When HAlO2 (Pnma) is measured, the volume is 7.38 Å³/atom (diffraction). pyrite-type HAlO2 (started as Pa-3) was studied in PET-MAD-S 1.6 (machine-learned potential), where its volume equals 6.7 Å³ per atom. Within EAM (force field), the W-Co-Pt-Ni compound WCo3PtNi3 (P-4m2, No. 115) is found to have a volume of 11.8 Å³ per atom. ordered Ga1.5Al0.5NAs (Cmm2, No. 35) (-1% biaxial strain in the (001) plane) was studied in GGA-PBEsol, where its volume equals 16.1 Å³ per atom. Within LDA, KLaTi2O6 (P4/mmm) is found to have a volume of 11.5 Å³ per atom. the aluminum vanadium nitride Al3V3N8 (Pm, No. 6) (+1% biaxial strain in the (100) plane) was studied in SevenNet-l3i5 (machine-learned potential), where its volume equals 12.2 Å³ per atom. CoNiAl2 (P4/mmm) (+2.4% biaxial strain in the (100) plane) was studied in GGA-PBEsol, where its volume equals 11.8 Å³ per atom. When unstrained LaMnSi2 (Cmcm) is measured, the volume is 18.86 Å³/atom (293 K, diffraction). Within MACE-MPA-0 (machine-learned potential), the lanthanum manganese silicide LaMnSi2 (Cmcm, No. 63) (+1% biaxial strain in the (010) plane) is found to have a volume of 19.3 Å³ per atom. SiCO4 (Cmmm, No. 65) (at 15 GPa) was studied in r²SCAN+rVV10, where its volume equals 6.7 Å³ per atom. Within GGA-PBE, the tantalum ruthenium boride Ta3Ru5B2 (P4/mbm, No. 127) (remark: doubtful: the k-mesh, or the interpolation on it, may be too coarse) is found to have a volume of 13.4 Å³ per atom. CrTiCN (P4/mmm, No. 123) was studied in PET-OMat-S (machine-learned potential) (remark: not the ground state), where its volume equals 9.5 Å³ per atom. In the lab, KAsO2 (Pbcm) shows a volume of 18.03 Å³/atom (diffraction). Within r²SCAN, KAsO2 (R-3m) is found to have a volume of 14.3 Å³ per atom. ordered PbS0.5Te0.5 (C2/m, No. 12) (-1.5% uniaxial strain along [001]) was studied in GGA-PBEsol, where its volume equals 29.3 Å³ per atom.